Computed values

(100) InPd2Sb surface [Pmn2_1, orthorhombic], d_slab = 7.9 Å
functional: r2SCAN
remark: doubtful: it includes the strain energy of another functional's geometry
surface energy: 0.99 J/m²

Cd3SSeTe [P3m1, trigonal], phosphorus-on-tellurium substitution (P(Te)) (site 1 of 2), dopant: P, 16.7%
functional: PBEsol
remark: doubtful
net spin moment of the cell: 0.260 μB
largest spin moment on one atom: 0.035 μB

In3GaTeSe3 [Cm], sheet, 1 layer
functional: optB88-vdW
remark: doubtful
electron affinity: 4.55 eV

(001) alpha-cristobalite silica surface [P4_12_12, tetragonal], d_slab = 8.8 Å
functional: HSE06@PBE
ionization energy: 9.45 eV
measured: SiO2 (amorphous): ionisation energy 9.4 eV

(001) CrB-type calcium monosilicide surface, d_slab = 9.7 Å
functional: PBEsol
surface energy: 0.91 J/m²

TaSiC2 [R3m], (11-20) surface, 9.6 Å film
functional: PBEsol
work function: 4.09 eV

lanthanum copper oxytelluride (LaCuOTe) [P4/nmm, tetragonal], magnesium-on-copper substitution (Mg(Cu)), dopant: Mg, 25%
functional: PBE
calculated widest gap near the Fermi level: 1.678 eV
calculated gap between filled and empty levels: 0.000 eV
measured: undoped LaCuOTe (P4/nmm): band gap 2.29 eV (powder, 293 K, diffuse reflectance)

cubic CsPbBr3 [Pm-3m]
functional: MACE-MPA-0 (machine-learned potential)
volume: 43.5 Å³ per atom
measured: volume 40.45 Å³/atom (diffraction)

(100) CGe2Si3 surface [Imm2, orthorhombic], d_slab = 3.6 Å
functional: PET-MAD-S 1.6 (machine-learned potential)
surface energy: 0.98 J/m²

(100) AlGaInSb3 surface [Imm2, orthorhombic], d_slab = 11.1 Å
functional: PBEsol+D3
calculated band gap: 0.50 eV

monoclinic cobalt monogermanide
functional: SevenNet-l3i5 (machine-learned potential)
volume: 13.4 Å³ per atom

Li2MgMn3O8 [R-3m], neutral O vacancy (next to 1 Li and 3 Mn), 28-atom cell
functional: PBEsol
net spin moment of the cell: 18 μB
largest spin moment on one atom: 2.779 μB

Al4P3As [Cm], neutral P vacancy (site 3 of 3), 32-atom cell
functional: PBEsol
remark: doubtful: the moment doesn't fit the electron count, so bands are partly filled on this k-mesh
net spin moment of the cell: 0.667 μB
largest spin moment on one atom: 0.054 μB

zinc blende Sn0.5Si0.5
functional: GFN1-xTB (tight binding)
energy of mixing from Si and Sn in the Fd-3m structure: 230.8 meV/atom

zirconium diselenide (ZrSe2) [P6_3/mmc, hexagonal], free-standing 2D crystal, layer count 3
functional: PBE+D3(BJ)
mean distance to the nearest neighbour: 2.707 Å
height between the outermost atoms: 16.15 Å
mean spacing of the layers: 6.382 Å

(11-20) ordered Ge0.25Si0.75 surface [R3m, rhombohedral], hydrogen-terminated film, 7.8 Å thick
functional: PBE0@PBE
calculated band gap: 2.47 eV